First-principles data

[PBE] brookite (TiO2), -3% equibiaxial strain in (001): volume = 11 Å³ per atom; vs experiment: unstrained TiO2 (Pbca): volume = 10.72 Å³/atom (diffraction)
[MACE-MPA-0 (machine-learned potential)] CuS in P6_3mc, no. 186 (remark: doubtful: it includes the strain energy of another functional's geometry): formation energy = -0.2 eV per atom; vs experiment: CuS (hexagonal, P63/mmc): formation enthalpy = -0.275 eV/atom
[Tersoff (force field)] Si3Ge5 in Pmm2, no. 25 (remark: without LO-TO splitting): highest zone-center phonon = 496 cm⁻¹
[PBE+D3(BJ)] MgAl2SnO6 in P-3m1, no. 164, -1% equibiaxial strain in (0001): energy relative to the unstrained cell = 2.463 meV/atom, mean in-plane stress, positive in tension = -3.419 GPa
[PBEsol] Sr2CoAg in P4/mmm, no. 123: magnetic moment = 0.2 μB per atom
[r2SCAN] CuIn in P4/mmm, no. 123, optimized from a Cmmm geometry: formation energy = 0.1 eV per atom
[SevenNet-l3i5 (machine-learned potential)] PbFI, freestanding sheet: lowest optical phonon at the zone centre (negative if imaginary) = 36.85 cm⁻¹
[PBEsol] Li3Al2NiO6 in C2/m, no. 12: largest spin moment on one atom = 0.699 μB
[MACE-MPA-0 (machine-learned potential)] In3GaAs4 in R3m, -0.8% biaxial strain in the (0001) plane (remark: without LO-TO splitting): highest zone-center phonon = 236 cm⁻¹
[PBE+D3(BJ)] In3Ga3P4As2 in Cm, no. 8: electron effective mass = 0.03 electron masses
[r2SCAN] Co3SiO5 in Pmn2_1, no. 31: magnetic moment = 0.0 μB per atom
[PET-OMat-S (machine-learned potential)] Ca2MnCuO6 in P4/mmm, no. 123 (remark: without LO-TO splitting): highest zone-center phonon = 615 cm⁻¹